[DFT (PBEsol)] Ge3Si11 in R3m, +2.4% uniaxial strain along [1-100], other dimensions held (remark: without LO-TO splitting): top optical phonon = 485 cm-1
[DFT-LDA] LaInRb2I6 in R3, pressure: 1 GPa (remark: without LO-TO splitting): top optical phonon = 144 cm-1
[SevenNet-0 (machine-learned potential)] HfSc2Te4 in Cmmm (remark: without LO-TO splitting): top optical phonon = 202 cm-1
[DFT (PBEsol)] 15R-zinc sulfide, uniaxial [11-20] strain of +1.2% (remark: without LO-TO splitting): top optical phonon = 336 cm-1; vs experiment: unstrained ZnS (F-43m): highest zone-centre phonon = 277.5 cm⁻¹ (16 K, Raman scattering)
[DFT (PBEsol)] LiCsO2Cl in Cm (remark: without LO-TO splitting): top optical phonon = 1193 cm-1
[PET-MAD-S 1.6 (machine-learned potential)] Al2Ga2N3As in P3m1 (remark: without LO-TO splitting): top optical phonon = 705 cm-1
[r2SCAN meta-GGA] CuRuTi2 in Fm-3m (remark: without LO-TO splitting): top optical phonon = 259 cm-1
[DFT (PBEsol)] AlIn2As2Sb in P3m1 (remark: without LO-TO splitting): top optical phonon = 307 cm-1
[r2SCAN meta-GGA] CsRbS in F-43m (remark: without LO-TO splitting): top optical phonon = 139 cm-1
[DFT (PBEsol)] Ag3Mg2Sr in P6/mmm (remark: without LO-TO splitting): top optical phonon = 260 cm-1
[DFT (PBEsol)] ZnAg2Ti in I4/mmm (remark: without LO-TO splitting): top optical phonon = 216 cm-1
[r2SCAN meta-GGA] cesium silver bismuth chloride double perovskite, (001) plane strained biaxially by -1.6% (remark: without LO-TO splitting): top optical phonon = 286 cm-1; vs experiment: unstrained Cs2AgBiCl6 (Fm-3m): highest zone-centre phonon = 280 cm⁻¹ (single crystal, Raman spectroscopy at 532 nm)
[r2SCAN meta-GGA] Cd3Hg2Se5 in R3m, -0.5% biaxial strain in the (10-10) plane (remark: without LO-TO splitting): top optical phonon = 193 cm-1
[r2SCAN meta-GGA] MoKCs2Br6 in Fm-3m, constrained to the Cs2KMoCl6 lattice (remark: without LO-TO splitting): top optical phonon = 270 cm-1
[r2SCAN meta-GGA] InNaCs2H6 in Fm-3m (remark: without LO-TO splitting): top optical phonon = 1342 cm-1
[DFT (PBEsol)] ZnTe (zinc telluride) in R3m (remark: without LO-TO splitting): top optical phonon = 189 cm-1; vs experiment: ZnTe (zinc blende, F-43m): highest zone-centre phonon = 177 cm⁻¹ (single crystal, 300 K, off-resonance Raman)
[DFT (PBEsol)] Zn2HgMg2Se5 in I-4m2, pressure: 1 GPa (remark: without LO-TO splitting): top optical phonon = 335 cm-1
[DFT (PBEsol)] AgO (silver(II) oxide) in P42/mmc (remark: without LO-TO splitting): top optical phonon = 473 cm-1
[HSE06 hybrid DFT] RuB in P-6m2, +2% biaxial strain in the (10-10) plane (remark: without LO-TO splitting): top optical phonon = 514 cm-1
[r2SCAN+D3(BJ)] GaS (gallium(II) sulfide) in R-3m (remark: without LO-TO splitting): top optical phonon = 371 cm-1; vs experiment: GaS (3R rhombohedral R-3m): highest zone-centre phonon = 362 cm⁻¹ (film, Raman)
[PET-OMat-S (machine-learned potential)] CuPtPS2 in Cmc21 (remark: without LO-TO splitting): top optical phonon = 464 cm-1
[optPBE-vdW] Cd2Be2SeTe3 in Fmm2 (remark: without LO-TO splitting): top optical phonon = 439 cm-1
[DFT (PBEsol)] AlIn4P4Sb in Imm2, uniaxial [010] strain of -0.75% (remark: without LO-TO splitting): top optical phonon = 388 cm-1
[HSE06+D3(BJ)] Ga4Se3S in P63mc, -1.2% biaxial strain in the (0001) plane (remark: without LO-TO splitting): top optical phonon = 352 cm-1; vs experiment: unstrained Ga4Se3S (alloy, P-6m2): highest zone-centre phonon = 324.9 cm⁻¹ (300 K, Raman scattering)
[SevenNet-l3i5 (machine-learned potential)] Ag2RbCl3 in Immm (remark: without LO-TO splitting): top optical phonon = 213 cm-1
[r2SCAN meta-GGA] GaAl3N3P in Cm, -1.5% biaxial strain in the (010) plane (remark: without LO-TO splitting): top optical phonon = 679 cm-1
[DFT (PBEsol)] NaCsPH in P3m1, pressure: 3 GPa (remark: without LO-TO splitting): top optical phonon = 2154 cm-1
[PET-OMAD-S (machine-learned potential)] LiVTe2 in P63/mmc (remark: without LO-TO splitting): top optical phonon = 312 cm-1
[r2SCAN+rVV10] PtSnS2Se2 in P-6m2 (remark: without LO-TO splitting): top optical phonon = 324 cm-1
[PET-OMat-S (machine-learned potential)] Mn2Cd2SeTe3 in P3m1 (remark: not the ground state; without LO-TO splitting): top optical phonon = 195 cm-1
[PET-MAD-S 1.6+D3(BJ) (machine-learned potential)] H5NBr2 in Imm2, constrained to the H5NCl2 lattice (remark: without LO-TO splitting): top optical phonon = 3220 cm-1
[HSE06 hybrid DFT] Ir3Ga2Al in P4/mmm, +0.75% biaxial strain in the (001) plane (remark: without LO-TO splitting): top optical phonon = 383 cm-1